Computed values

La₂Co₂Ag intermetallic (#65) by DFT (r2SCAN) -> volume 22.7 Å³/atom
ZrAl8C7 (R-3m), (0001) surface by DFT (r2SCAN) -> adsorption energy of whole CH4 in r2SCAN -0.06 eV
SiB3 (Imma), interstitial Cl by a hydrogen-like model (on r2SCAN's band mass) (remark: a hydrogen-like estimate) -> defect's donor level, below the conduction-band bottom 0.05 eV, defect's deepest level, from the nearer band edge 0.05 eV
chalcopyrite CuGaS₂ by DFT (r2SCAN) -> electrons' distance to the next band at their edge 1.10 eV, holes' least distance to the next band, among the states near their edge 0.06 eV, hole mass in the lightest direction 0.71 mₑ, hole mass in the heaviest direction 1.05 mₑ, distance from the holes' edge to the other spin's 0.00 eV, holes' distance to the next band at their edge 0.13 eV; vs lab value: hole mass = 0.69 m_e (single crystal, Hall-effect analysis)